PBEsol run on La3Ni (space group Pnma), (100) surface, 3.5 Å film finished: work function = 3.01 eV
r2SCAN+D3(BJ)-ATM run on Na2LiScCl6 (space group R3), neutral Sc-on-Na antisite (site 2 of 2), 40-atom cell finished: net spin moment of the cell = 2 μB, largest spin moment on one atom = 0.516 μB
PBEsol run on alpha-manganese(III) oxide (space group #206) finished: largest spin moment on one atom = 3.446 μB [experimental value: Mn2O3 (Pbca): ordered moment 3.5 μB (for Mn, 2 K, neutron powder diffraction)]
MACE-MPA-0 (machine-learned potential) run on Sn2Si3 (space group Cm), neutral Sn vacancy (site 1 of 4), 30-atom cell, Si-rich (remark: doubtful: a label or description may not fit the structure that was computed) finished: formation energy = 0.81 eV
rVV10 run on Sc2Sb2Se3S3 (space group Pm) finished: formation energy = -1.07 eV per atom
AM05 run on TiGeO₄ (space group #14) (remark: doubtful: it includes the strain energy of another functional's geometry) finished: formation energy = -2.30 eV per atom
LDA run on (110) Co₃Al surface (space group #225), d_slab = 7.9 Å (remark: doubtful: it includes the strain energy of another functional's geometry) finished: surface energy = 2.53 J/m²
PET-MAD-S 1.6 (machine-learned potential) run on FeB-type LaSi (space group Pnma), (001) surface, 6.0 Å film finished: surface energy = 1.22 J/m²
HSE06 run on In₂AlGa₂P₄As (space group #8) finished: calculated band gap = 1.91 eV
SevenNet-0 (machine-learned potential) run on (010) Ti₂W surface (space group #11), d_slab = 6.7 Å finished: surface energy = 2.43 J/m²
r2SCAN+rVV10 run on ZrTiCo₂Ge₂ (space group #8) finished: density of states within about 0.4 eV of the Fermi level = 0.714 states/eV per atom, energy of mixing from TiCoGe and ZrCoGe in the P63mc structure = -4.866 meV/atom
r2SCAN+rVV10 run on V4AuCuC2 (space group P-6m2), Pt substituting for Cu, 1 in 4 finished: density of states within about 0.4 eV of the Fermi level = 0.603 states/eV per atom
BEEF-vdW run on Ti₃W₃Al₂ (space group #155) (remark: doubtful: it includes the strain energy of another functional's geometry) finished: formation energy = -0.14 eV per atom
rev-vdW-DF2 run on Pd₂SbTe₃ (space group #147), Teᵢ⁰, 36-atom supercell, referenced to the pure elements (remark: doubtful: it includes the strain energy of another functional's geometry) finished: formation energy = 2.07 eV
HSE12s run on (110) Si₄C surface (space group #141), d_slab = 9.9 Å finished: calculated band gap = 0.00 eV [experimental value: Si0.8C0.2 (alloy, amorphous): band gap 2.0 eV (film, plasma-deposited from SiH4 and C2H4)]
r²SCAN run on HfTi₄C₅ (space group #12), V_C⁰ (next to 2 Hf and 4 Ti), calculated in a cell of 30 atoms finished: mean outward shift of the defect site's first shell of neighbours = 0.090 Å, largest shift of a host atom = 0.134 Å
r2SCAN+rVV10 run on Cs₂MnSnTe₄ (space group #2), Bi_Mn, 1 of 4 replaced (remark: doubtful: it includes the strain energy of another functional's geometry) finished: substitution energy = 2.02 eV
HSE06 run on Ir7Rh3 (space group C2/m), (010) surface, 3.8 Å film finished: work function = 5.66 eV
HSE06 run on (0001) TiZn₆ surface (space group #166), d_slab = 6.9 Å (remark: doubtful: it includes the strain energy of another functional's geometry) finished: surface energy = 1.08 J/m²
vdW-DF-cx run on L12 CrPt₃ finished: calculated band gap = 0.00 eV
HSE06 run on Rb₃TaSe₃Te (space group #36) finished: volume = 39.1 Å³ per atom
LDA run on GeSi₂C₂Sn (space group #186), As_Sn, 1 of 8 replaced (remark: doubtful: it includes the strain energy of another functional's geometry) finished: substitution energy = 1.42 eV
PBEsol run on (101) HfTiSi surface (space group #129), d_slab = 9.9 Å finished: surface energy = 2.78 J/m²
r²SCAN run on (110) LaSc₂Ni surface (space group #123), d_slab = 9.2 Å finished: mean distance to the nearest neighbour = 2.672 Å, distance between the film's outermost nuclei = 7.071 Å, shortest distance between two atoms = 2.494 Å
HSE06 run on (112̄0) RbY₂TlS₄ surface (space group #187), d_slab = 8.0 Å finished: mean distance to the nearest neighbour = 2.743 Å, distance between the film's outermost nuclei = 7.390 Å, shortest distance between two atoms = 2.555 Å
PET-OMAD-S (machine-learned potential) run on CaY₂Al₉ (space group #166), Y_Al⁰ (site 2 of 3), 48-atom supercell, referenced to the pure elements finished: formation energy = -0.05 eV
PBEsol run on MnRuFeGa (space group #160), V_Ga⁰, calculated in a cell of 32 atoms finished: mean outward shift of the defect site's first shell of neighbours = -0.099 Å, largest shift of a host atom = 0.140 Å
HSE06 run on (101) iron disilicide surface (space group #123), d_slab = 11.9 Å finished: density of states within about 0.2 eV of the Fermi level = 0.137 states/eV per atom
BEEF-vdW run on La₂Ni₂Au (space group #65), Ba_La, doped with 8.33% barium finished: density of states within about 0.4 eV of the Fermi level = 0.777 states/eV per atom
rSCAN run on (110) SrH₄N₂ surface (space group #141), d_slab = 5.8 Å (remark: doubtful: it includes the strain energy of another functional's geometry) finished: surface energy = 0.38 J/m²
PBEsol run on TiTaMoRu (space group #216), Ta_Ti⁰, calculated in a cell of 32 atoms finished: density of states within about 0.4 eV of the Fermi level = 0.622 states/eV per atom
rev-vdW-DF2 run on W2PtPd3, (110) film, about 9 Å thick (on the ordered crystal's own axes), with Ag for the outermost Pd finished: density of states within about 0.2 eV of the Fermi level = 0.598 states/eV per atom